When the chromium iron aluminum germanide CrFe2AlGe2 (space group Cmmm) is calculated with DFT (r2SCAN), the net magnetization is 1.00 μ_B/atom.
When TiTaCu intermetallic (space group P4/nmm) is calculated with DFT (r2SCAN), the volumetric mass density is 10.46 g/cm³, the formation energy ΔEcp relative to the most competing phases is 33 meV per atom, the cohesive energy of the solid is 5.57 eV atom⁻¹ and the density of states at the Fermi level is 0.89 per eV per atom.
When BaCoO3 (space group Cmc21) is calculated with r2SCAN+U, the net magnetization is 0.00 μ_B/atom.
We ran HSEsol on Be3Se2S (space group Cmc2_1) and found that its formation energy is -1.04 eV atom⁻¹.
When NiOsO4H (space group Pc) is calculated with r2SCAN+U, the volumetric mass density is 8.00 g/cm³ and the formation energy ΔEcp relative to the most competing phases is 38 meV per atom.
We ran r2SCAN+rVV10 on CdTl2SiS4 (space group I-42m) and found that its atomic volume is 24.1 A^3/atom.
We ran r2SCAN+U+rVV10 on Ac2NiO4 (space group Immm) and found that its volumetric mass density is 8.70 g/cm³ and its formation energy ΔEcp relative to the most competing phases is 143 meV per atom.
In the lab, H2O (ice, P63/mmc) shows a formation enthalpy of -70.4 kcal/mol (273 K, at 0 C, from gaseous H2 and O2). We ran hybrid DFT (HSE06) on ice XI (H2O) and found that its formation energy is -1.07 eV atom⁻¹.
When the lithium gold oxide Li5AuO4 (space group C2/m) is calculated with DFT (PBE), the calculated min. direct gap is 2.05 eV.
When Cs2Hg5Br2Cl10 (space group C2/m) is calculated with DFT (r2SCAN), the volumetric mass density is 4.92 g/cm³, the formation energy ΔEcp relative to the most competing phases is 8 meV per atom and the cohesive energy of the solid is 2.11 eV atom⁻¹.
We ran DFT (r2SCAN) on LaNi2Zn2 intermetallic (space group I4/mmm) and found that its formation energy is -0.27 eV atom⁻¹.
We ran DFT (r2SCAN) on Sm2Mg3Cd intermetallic (space group P4/mmm) and found that its formation energy is -0.16 eV atom⁻¹.
We ran r2SCAN+U on the yttrium manganese chromium oxide Y4MnCr3O14 (space group R-3m) and found that its calculated min. direct gap is 0.71 eV.
When Ga4P5H3 (space group P1) is calculated with DFT (r2SCAN), the atomic volume is 17.6 A^3/atom.
When the scandium magnesium zinc nitride Sc6MgZnN2 (space group Fm-3m) is calculated with DFT (r2SCAN), the bulk elastic modulus is 104 GPa.
We ran DFT (r2SCAN) on the cobalt nickel hydride Co2Ni7H3 (space group P-31m) and found that its largest site-resolved magnetic moment is 2.05 Bohr magnetons, its spontaneous magnetization is 0.84 T, its magnitude of the spin polarisation of the Fermi-level density of states is 71 % and its min(E_non-FM) − EFM is 12 meV per magnetic atom.
As measured, AlPO4 (phase not stated) has a formation enthalpy of -1733.8 kJ/mol (single crystal, 298 K). When AlPO4 (space group P-3) is calculated with r2SCAN+rVV10, the formation energy is -2.82 eV atom⁻¹.
When YPtSi2 (space group Cmcm) is calculated with DFT (r2SCAN), the volumetric mass density is 7.82 g/cm³, the formation energy ΔEcp relative to the most competing phases is 0 meV per atom, the cohesive energy of the solid is 5.83 eV atom⁻¹ and the density of states at the Fermi level is 0.30 per eV per atom.
When the manganese aluminum oxide MnAl2O4 (space group Imma) is calculated with r2SCAN+U+rVV10, the calculated bandgap is 2.19 eV.
We ran DFT (r2SCAN) on Na2LiCoO4 (space group P-1) (remark: the magnetic order is undecided) and found that its largest site-resolved magnetic moment is 1.27 Bohr magnetons, its spontaneous magnetization is 0.30 T and its min(E_non-FM) − EFM is 0.0 meV per magnetic atom.
We ran DFT (r2SCAN) on CeNiAl4 intermetallic (space group Cmcm) and found that its volumetric mass density is 4.80 g/cm³, its formation energy ΔEcp relative to the most competing phases is -3 meV per atom, its cohesive energy of the solid is 4.39 eV atom⁻¹ and its density of states at the Fermi level is 0.53 per eV per atom.
When HfNb2Al intermetallic (space group P4_2/mmc) is calculated with DFT (r2SCAN), the net magnetization is 0.00 μ_B/atom.
We ran DFT (r2SCAN) on RhSn4 intermetallic (space group R-3m) and found that its net magnetization is 0.00 μ_B/atom.
When CeFe4Al8 (space group I4/mmm) is calculated with DFT (PBE), the largest site-resolved magnetic moment is 1.53 Bohr magnetons, the spontaneous magnetization is 0.00 T, the magnitude of the spin polarisation of the Fermi-level density of states is 0.0 % and the min(E_non-FM) − EFM is -3 meV per magnetic atom.
When the rubidium lanthanum titanium oxide RbLaTi2O6 (space group Amm2) is calculated with DFT (PBEsol), the calculated min. direct gap is 2.36 eV.
When the potassium silicide KSi (space group P-43n) is calculated with DFT (r2SCAN), the electronic part of the relative permittivity at the r²SCAN level is 5.43.
We ran DFT (r2SCAN) on the sodium mercury tantalum fluoride NaHg2TaF6 (space group Fm-3m) and found that its formation energy is -2.65 eV atom⁻¹.
When NbI2Br2 (space group Cm) is calculated with DFT (r2SCAN), the electronic part of the relative permittivity at the r²SCAN level is 6.88.
As measured, NaFeO2 (R-3m) has a saturation moment per atom of 1.25 μB (in a saturating field, pulsed-field magnetization to 25 T). We ran r2SCAN+U on the sodium iron oxide NaFeO2 (space group R3) and found that its net magnetization is 0.00 μ_B/atom.
We ran DFT (r2SCAN) on CrB-type TiB and found that its bulk elastic modulus is 216 GPa.
When BeSiAsP (space group Cc) is calculated with DFT (r2SCAN), the volumetric mass density is 3.34 g/cm³, the formation energy ΔEcp relative to the most competing phases is 4 meV per atom and the cohesive energy of the solid is 4.05 eV atom⁻¹.
When RbCeHgSe3 (space group Cmcm) is calculated with r2SCAN+rVV10, the atomic volume is 30.8 A^3/atom.